DFT results

Crystal & Space group & Case & Theory & Volume [Å³ per atom] & measured \\
\hline
W3VMn8 & P3m1 & - & DFT (PBEsol) & 11.9 & - \\
CN2Zr3 & P63/mmc, #194 & - & PET-OMat-S (machine-learned potential) & 12.5 & - \\
ordered ZrS0.2Se1.8 & P3m1, #156 & ε_biax = -1% in the (0001) plane & rVV10 & 25.4 & - \\
C6HBr2N3O6 & C2, #5 & at a pressure of 1.5 GPa & rVV10 & 12.8 & C6HBr2N3O6 (C2) at ambient pressure: volume 14.61 Å³/atom (296 K, diffraction) \\
Ni2SiSe4 & Fd-3m & - & r2SCAN meta-GGA & 18.8 & - \\
GeIrMoRe & F-43m, #216 & - & r2SCAN meta-GGA & 14.8 & - \\
As2Te3W & P-3m1, #164 & - & rev-vdW-DF2 & 24.7 & - \\
Cl6CsHgSb & P312, #149 & - & PET-OMat-S (machine-learned potential) & 37.3 & - \\
As7BGa5In & R3m, #160 & - & DFT (PBEsol) & 22.2 & - \\
C15H10O2 & P-1, #2 & at a pressure of 1 GPa & HSE06+D3(BJ) & 8.8 & C15H10O2 (P-1) at ambient pressure: volume 9.78 Å³/atom (296 K, diffraction) \\
weberite-type La3NbO7 & Pnma, #62 & - & MACE-MPA-0 (machine-learned potential) & 15.5 & volume 14.94 Å³/atom (diffraction) \\
TiSnPtS6 & R3 & -1% biaxial strain in the (0001) plane & DFT-LDA & 19.3 & - \\
Au2CdSe2SiTe2 & Fmm2, #42 & - & MACE-MPA-0 (machine-learned potential) & 29.0 & - \\
Bi2S9Si3 & P63/m, #176 & - & SevenNet-0+D3(BJ) (machine-learned potential) & 25.6 & - \\
Bi2Ca5O2 & P4/mmm, #123 & ε_biax = +2.4% in the (001) plane & BLYP & 26.2 & - \\
Ba2NiSi3 & P-62m, #189 & - & PET-OMat-S (machine-learned potential) & 24.7 & - \\
Co2IrNb & Amm2, #38 & uniaxial [010] strain of +1% & SevenNet-0 (machine-learned potential) & 13.3 & - \\
CoTa2 & I4/mcm, #140 & uniaxial [001] strain of -1.6% & r2SCAN meta-GGA & 15.2 & unstrained CoTa2 (I4/mcm): volume 15.49 Å³/atom (diffraction) \\
ordered Sr2Mg0.5Zn0.5Sb2 & Cm, #8 & ε_biax = -0.75% in the (001) plane & r2SCAN meta-GGA & 33.2 & - \\
CuGd2O4 & I4/mmm, #139 & at a pressure of 8 GPa & DFT (PBEsol) & 11.9 & CuGd2O4 (I4/mmm) at ambient pressure: volume 12.85 Å³/atom (diffraction) \\
ScGe3S6H3 & R3m & - & MACE-MPA-0 (machine-learned potential) & 22.5 & - \\
M-fergusonite LuNbO4 & - & - & HISS & 11.7 & - \\
LaPtGaSi & Cmcm & - & mBEEF & 20.1 & - \\
gray As & R-3m, #166 & ε_biax = -2.4% in the (0001) plane & r²SCAN+rVV10 & 22.6 & unstrained As (R-3m): volume 21.33 Å³/atom (78 K, diffraction) \\
MoNbPtS6 & P3m1, #156 & - & r²SCAN+rVV10 & 18.9 & - \\
AlCsS2 & C2/c, #15 & uniaxial [010] strain of -2.25% & PET-OMAD-S (machine-learned potential) & 29.7 & - \\
Ag2CuBi3 & P3m1 & - & DFT (PBEsol) & 23.3 & - \\
AuBa2Pt3Sn4 & P-4m2, #115 & - & DFT-LDA & 23.5 & - \\
AgBC4N3P & R3m, #160 & uniaxial [11-20] strain of -1.2% & DFT (PBEsol) & 19.9 & - \\
C7H6FN3O4S2 & P1, #1 & ε_biax = -1.2% in the (001) plane & PET-OMAD-S+D3(BJ) (machine-learned potential) & 10.7 & - \\
CoCu & R-3m, #166 & at a pressure of 10 GPa & EAM (force field) & 10.8 & - \\
GeZr & Pnma, #62 & - & DFT (PBEsol) & 18.3 & - \\